Computed values

r2SCAN gives beta-silicon triboride a volume of 10.2 Å³ per atom.
r²SCAN+SOC predicts that n-type carriers in barium tellurite (BaTeO<sub>3</sub>) in P2<sub>1</sub>/m has a Seebeck coefficient at 900 K (doping 1e+18 per cm³) of -744 μV/K, a Seebeck coefficient at 900 K (doping 1e+19 per cm³) of -546 μV/K, a Seebeck coefficient at 900 K (doping 1e+20 per cm³) of -347 μV/K and a Seebeck coefficient at 900 K (doping 1e+21 per cm³) of -148 μV/K.
HSE06+SOC gives n-type carriers in tungsten difluoride dioxide (WO<sub>2</sub>F<sub>2</sub>) in Cmcm a Seebeck coefficient at 900 K (doping 1e+18 per cm³) of -685 μV/K, a Seebeck coefficient at 900 K (doping 1e+19 per cm³) of -486 μV/K, a Seebeck coefficient at 900 K (doping 1e+20 per cm³) of -289 μV/K and a Seebeck coefficient at 900 K (doping 1e+21 per cm³) of -108 μV/K.
HSE06+SOC gives positive charge carriers (holes) in GaBF<sub>4</sub> in Pnma (remark: The holes are so heavy that they may hop rather than move in bands, which the calculation assumes) a Seebeck coefficient at 900 K (doping 1e+18 per cm³) of 878 μV/K, a Seebeck coefficient at 900 K (doping 1e+19 per cm³) of 680 μV/K, a Seebeck coefficient at 900 K (doping 1e+20 per cm³) of 482 μV/K and a Seebeck coefficient at 900 K (doping 1e+21 per cm³) of 284 μV/K.
r²SCAN+SOC gives n-type carriers in Mg<sub>2</sub>TaN<sub>3</sub> in C2/m a Seebeck coefficient at 600 K (doping 1e+18 per cm³) of -509 μV/K, a Seebeck coefficient at 600 K (doping 1e+19 per cm³) of -315 μV/K, a Seebeck coefficient at 600 K (doping 1e+20 per cm³) of -153 μV/K and a Seebeck coefficient at 600 K (doping 1e+21 per cm³) of -79 μV/K.
r2SCAN predicts that La<sub>6</sub>TeO<sub>12</sub> in R-3 has an energy of formation of -3.27 eV per atom.
r²SCAN+SOC gives positive charge carriers (holes) in CaSnS<sub>2</sub> in P2<sub>1</sub>/m (remark: The undoped crystal's own electrons and holes change the coefficient by 10 μV/K or more up to 10¹⁸ per cm³ at 900 K, and the second set's often at heavier doping and lower temperature too. Those values hang on the gap, and on giving electrons and holes the same relaxation time. r2SCAN usually makes a gap too narrow. HSE06 gives these bands a gap of 0.81 eV) a Seebeck coefficient at 600 K (doping 1e+18 per cm³) of 432 μV/K, a Seebeck coefficient at 600 K (doping 1e+19 per cm³) of 237 μV/K and a Seebeck coefficient at 600 K (doping 1e+20 per cm³) of 71 μV/K.
r2SCAN predicts that double perovskite NaLa<sub>2</sub>RuO<sub>6</sub> (temperature: 600 K) has a median free path (heat carriers) of 18 nm, a median speed (heat carriers) of 2.8 km/s and a median lifetime (heat carriers) of 4.9 ps.
r²SCAN+rVV10 predicts that Sb2Se3 in P21/m has an energy above hull of 43 meV/atom, a cohesive energy of 2.98 eV/atom, a density of 5.65 g/cm³ and a formation energy with spin-orbit coupling of -0.237 eV/atom. Measurements on Sb2Se3 (Pnma) find a cohesive energy of 2.82 eV per atom (heats of formation), a density of 5.848 g/cm³ and a formation enthalpy of -128 kJ/mol (at 298.15 K, by direct synthesis calorimetry).
r2SCAN gives Ba2AuScO6 in Fm-3m a static permittivity of 22.9.
r²SCAN+SOC predicts that Na<sub>2</sub>PtS<sub>2</sub> in Cmc2<sub>1</sub> (remark: The undoped crystal's own electrons and holes change the coefficient by 10 μV/K or more up to 10¹⁸ per cm³ at 900 K, and the second set's often at heavier doping and lower temperature too. Those values hang on the gap, and on giving electrons and holes the same relaxation time. r2SCAN usually makes a gap too narrow. HSE06 gives these bands a gap of 2.26 eV) has a undoped carriers of each sign (900 K) of 9.3e+16 per cm³.
r2SCAN predicts that RhIn<sub>3</sub> in P4<sub>2</sub>/mnm has a mean on site force constant (Rh) of 163 N/m and a mean on site force constant (In) of 93 N/m.